First-principles data

Q: What does WC give for the (100) facet of tetragonal magnesium zinc oxide (Mg3ZnO4) (space group I4/mmm, tetragonal) (10.7 Å slab)?
A: The calculated direct band gap is 2.826 eV.

Q: What does HSE06@PBE give for orthorhombic germanium selenide?
A: The calculated direct band gap is 1.421 eV.
Experiment gives it a smallest direct gap of 1.15 eV (single crystal, room-temperature absorption).

Task: estimate the HSE result for the (110) surface of zinc-blende ZnS (space group F-43m) (11.4 Å film).
Answer: calculated direct band gap 3.644 eV
Experiment gives bulk ZnS (sphalerite, F-43m) a band gap of 3.7 eV (0 K).

Q: What does PBE+D3(BJ) give for WMoS4 (space group C2/m)?
A: The calculated direct band gap is 1.555 eV.
In the lab, WMoS4 (alloy, P63/mmc) shows a smallest direct gap of 1.92 eV (80 K, reflectance).

Task: estimate the PBE0@PBE result for the tetragonal silica (110) surface (space group I-4, tetragonal) (18.8 Å slab).
Answer: calculated direct band gap 6.401 eV
In the lab, bulk SiO2 (P42/mnm) shows an optical gap of 8.75 eV (single crystal, 290 K, optical absorption threshold).

Q: What does GGA-PBEsol give for trigonal Pb2STe (space group P3m1, trigonal) (remark: doubtful: the gap is so narrow that the bands may be crossed or inverted)?
A: The calculated direct band gap is 0.424 eV.

Task: estimate the SCAN result for rhombohedral GST124 (space group R3m, rhombohedral).
Answer: calculated direct band gap 0.225 eV

Task: estimate the GGA-PBE result for the (100) facet of orthorhombic tantalum niobium oxide (TaNbO5) (space group Pmn21, orthorhombic) (9.6 Å slab).
Answer: calculated direct band gap 2.060 eV

Q: What does r²SCAN give for the delafossite copper indium oxide (11-20) surface (space group R-3m, rhombohedral) (10.1 Å slab)?
A: The calculated direct band gap is 0.483 eV.

Q: What does GGA-PBE give for the (001) surface of InTaS2Se2 (space group P21/c) (12.7 Å film)?
A: The calculated direct band gap is 0.476 eV.

Q: What does HSE give for the (010) surface of PdSeS (space group P21/c) (11.5 Å film)?
A: The calculated direct band gap is 0.837 eV.
In experiments on bulk PdSeS (alloy, Pbca), the band gap is 0.65 eV.

Q: What does HSE06@PBE give for a 2D sheet of monoclinic Bi2O2ClBr (space group P21/m, monoclinic) (1 layer thick)?
A: The calculated direct band gap is 3.611 eV.